DFT results

zirconium oxide sulfide in P213; HSE06@PBE; calculated lowest direct band-gap energy E_dir: 4.497 eV
beryllium difluoride(10-11) surface in P6222, 10.0 Å film; r²SCAN; calculated lowest direct band-gap energy E_dir: 7.061 eV
Sr2TiSnO6(100) surface in P4/mbm, 5.7 Å film; r²SCAN; calculated lowest direct band-gap energy E_dir: 3.334 eV
Hg2SiO4 in Fddd; PBE+D3; calculated lowest direct band-gap energy E_dir: 1.510 eV
AlAs, (110) film, about 10 Å thick; PBE0@PBE; calculated lowest direct band-gap energy E_dir: 2.610 eV
Nb2S5 in C2; r²SCAN (remark: doubtful: it relaxed to a cell whose proportions differ from the given one's by over 8%); calculated lowest direct band-gap energy E_dir: 0.941 eV
stishovite (silicon(IV) oxide) in P42/mnm; HSE06@PBE; calculated lowest direct band-gap energy E_dir: 7.172 eV; vs experimental value: optical gap 8.75 eV (single crystal, 290 K, optical absorption threshold)
BiYO3 in P3m1, (11-20) surface, 5.6 Å film; GGA-PBE; calculated lowest direct band-gap energy E_dir: 2.354 eV; vs experimental value: BiYO3 (defective fluorite-type cubic, Fm-3m): smallest direct gap 3.6 eV (film, spectroscopic ellipsometry and optical transmission)